Nb9VO25 (P4/n) was studied in r2SCAN+rVV10, where its magnetic moment equals 0.0 μ_B/atom.
Within DFT (r2SCAN), CaSiAs2S6 (P1) is found to have a magnetic moment of 0.0 μ_B/atom.
Within r2SCAN+U, Sr2LaYFe2Al2O11 (P4/mmm) is found to have a magnetic moment of 0.0 μ_B/atom.
Y2MnBBi (Cmcm) was studied in r2SCAN+rVV10, where its magnetic moment equals 0.0 μ_B/atom.
Within r2SCAN+rVV10, Al2TeS5 (C2/m) is found to have a magnetic moment of 0.0 μ_B/atom.
Tl2MgSnTe4 (P2/m) was studied in r2SCAN+rVV10, where its magnetic moment equals 0.0 μ_B/atom.
Within DFT (r2SCAN), Cu4TaO4 (C2221) is found to have a magnetic moment of 0.0 μ_B/atom.
NbSn2Bi (P-1) was studied in r2SCAN+rVV10, where its magnetic moment equals 0.0 μ_B/atom.
Cu2SiSeS2 (Imm2) was studied in DFT (r2SCAN), where its magnetic moment equals 0.0 μ_B/atom.
Within r2SCAN+U+rVV10, Cr2Ge3O10 (Cm) is found to have a magnetic moment of 0.3 μ_B/atom.
Within DFT (r2SCAN), Ca3TiO5 (P63/mmc) is found to have a magnetic moment of 0.0 μ_B/atom.
Within DFT (r2SCAN), Ag12Au4Te7Se (P1) is found to have a magnetic moment of 0.0 μ_B/atom.
YGaTeO6 (Pc) was studied in DFT (r2SCAN), where its magnetic moment equals 0.0 μ_B/atom.
Within r2SCAN+U, polar corundum FeGaO3 is found to have a magnetic moment of 0.0 μ_B/atom. Experimentally, FeGaO3 (orthorhombic Pc2_1n, Pna21) has a saturation moment per atom of 0.09 μB (ceramic, 5 K, vibrating sample magnetometry).
Mn3TiO6 (P31m) was studied in r2SCAN+U (remark: the magnetic order is undecided), where its magnetic moment equals 0.2 μ_B/atom.
Within hybrid DFT (HSE06), Ca3IrO6 (P21/c) is found to have a magnetic moment of 0.0 μ_B/atom.
Within r2SCAN+U, CuMgCoO3 (Cm) (remark: the magnetic order is undecided) is found to have a magnetic moment of 0.3 μ_B/atom.
Al6C3N2 (R-3m) was studied in DFT (r2SCAN), where its magnetic moment equals 0.0 μ_B/atom.
Within DFT (r2SCAN), TeSeO4 (Ima2) is found to have a magnetic moment of 0.0 μ_B/atom.
Within r2SCAN+U, SrCu2PdO4 (Ama2) is found to have a magnetic moment of 0.0 μ_B/atom.
Sc2HfN (R-3m) was studied in DFT (r2SCAN) (remark: the magnetic order is undecided), where its magnetic moment equals 0.1 μ_B/atom.
Within r2SCAN+U, BaCuFeF6 (P212121) (remark: the magnetic order is undecided) is found to have a magnetic moment of 0.0 μ_B/atom.
GeTaN3 (R-3m) was studied in DFT (r2SCAN), where its magnetic moment equals 0.0 μ_B/atom.
Within DFT (r2SCAN), LuMoO3 (Cmcm) (remark: the magnetic order is undecided) is found to have a magnetic moment of 0.0 μ_B/atom.